{"formula": "2H-CuGaO2", "sg": "P63/mmc", "case": "(10-10) surface, 10.2 Å film", "xc": "B3LYP+D4", "calculated Eg [eV]": 2.6, "expt.": "bulk CuGaO2 (phase not stated): optical gap = 3.6 eV (direct absorption edge, at F and L points)"}
{"formula": "ZnSnTe2", "sg": "P4/mmm", "xc": "vdW-DF", "bulk modulus K [GPa]": 37}
{"formula": "Hf4C3N", "sg": "R-3m, no. 166", "case": "Zr substituting for Hf (next to 6 C), 6.25% Zr substitution", "xc": "DFT (PBE)", "near-Fermi-level density of states (DOS, window half-width ≈ 0.4 eV) [states/eV per atom]": 0.153}
{"formula": "MoW3", "sg": "Fm-3m", "xc": "DFT (PBEsol)", "cell volume per atom [Å³ per atom]": 16}
{"formula": "(11-20)-oriented γ-molybdenum monocarbide surface", "sg": "P-6m2, no. 187", "case": "7.3 Å thick film", "xc": "DFT (PBEsol)", "WF [eV]": 4.1, "expt.": "MoC (phase not stated): work function = 3.8 eV"}
{"formula": "(10-10)-oriented TiTaC2 surface", "sg": "R-3m, no. 166", "case": "4.5 Å thick film", "xc": "PET-OMat-S (machine-learned potential)", "surface energy [J/m2]": 3.7}
{"formula": "(0 0 1)-oriented MgZr2O5 surface", "sg": "Cmcm, no. 63", "case": "10.4 Å thick film", "xc": "rigid-ion Morse (force field)", "surface energy [J/m2]": 2.5}
{"formula": "CuAgIn2Se4", "sg": "I-4, no. 82", "xc": "r2SCAN+rVV10", "Debye characteristic temperature from elastic data [K]": 195.3}
{"formula": "pyrite-type platinum dibismuthide", "xc": "vdW-DF-cx", "near-Fermi-level density of states (DOS, window half-width ≈ 0.4 eV) [states/eV per atom]": 0.374}
{"formula": "In", "case": "(001) film, about 12 Å thick, with Ti for the outermost In", "xc": "DFT (PBE)", "remark": "doubtful", "near-Fermi-level density of states (DOS, window half-width ≈ 0.2 eV) [states/eV per atom]": 1.196, "max. atomic spin moment ms [μ_B]": 0.817}
{"formula": "rock-salt CdS", "sg": "Fm-3m", "xc": "PET-OMat-S (machine-learned potential)", "cell volume per atom [Å³ per atom]": 21, "expt.": "CdS (F-43m): volume = 24.81 Å³/atom (diffraction)"}
{"formula": "SnSiO4", "sg": "I4_1md, no. 109", "xc": "DFT (r2SCAN)", "crystallographic density Dx [g/cm3]": 5.847, "mean nearest-neighbour distance [Å]": 1.808, "lattice constant a [Å]": 6.371, "lattice constant c [Å]": 5.900, "mean Sn–neighbor distance (6 nearest neighbors) [Å]": 2.030, "mean Si–neighbor distance (6 nearest neighbors) [Å]": 1.839}